DFT results

In the lab, unstrained Li2Ga (Cmcm) shows a volume of 15.83 Å³/atom (diffraction). orthorhombic intermetallic Li2Ga in No. 63 (uniaxial strain ∥ [010]: -2%) was studied in r²SCAN, where its V/N equals 15.1 Å³ per atom.